DFT results

compound & symmetry & system & measured & functional & result \\
\hline
BaS$_3$ & P-42$_1$m, no. 113 & +1.5% biaxial strain in the (001) plane & BaS3 (P-421m): optical gap 2.6 eV (give or take 0.1, at room temperature, from a Tauc plot of transmittance, on a polycrystalline film) & HSE06 hybrid DFT & theoretical min. direct gap 2.489 eV; energy relative to the unstrained structure 2.595 meV atom⁻¹; average in-plane normal stress (+ tensile, − compressive) 1.173 GPa \\
Al$_4$AsP$_3$ & P-4m2, no. 115 & +1.6% uniaxial strain along [100] & - & DFT-LDA & theoretical min. direct gap 1.296 eV \\
Mg$_4$N$_6$NbTa & Cm, no. 8 & at 7.5 GPa & - & HSE06 hybrid DFT & theoretical min. direct gap 2.839 eV \\
chalcopyrite-type CuN$_2$P & - & -2.4% uniaxial strain along [001] & - & HSE06 hybrid DFT & theoretical min. direct gap 3.654 eV \\
Ca$_4$S$_3$Se & P4/mmm, no. 123 & at 1 GPa & - & r2SCAN meta-GGA & theoretical min. direct gap 2.632 eV \\
Sb$_3$YZn$_3$ & P6$_3$/mmc, no. 194 & - & - & MN12-SX & theoretical min. direct gap 0.606 eV \\
Cd$_4$Hg$_2$STe$_5$ & P3m1, no. 156 & +1% biaxial strain in the (0001) plane & - & HSE06 hybrid DFT & theoretical min. direct gap 0.437 eV; energy relative to the unstrained structure 1.623 meV atom⁻¹; average in-plane normal stress (+ tensile, − compressive) 0.744 GPa \\
SrTiN2 & P4/nmm & - & band gap 1.63 eV (polycrystal, optical absorption edge) & HSE06 hybrid DFT & theoretical min. direct gap 1.920 eV \\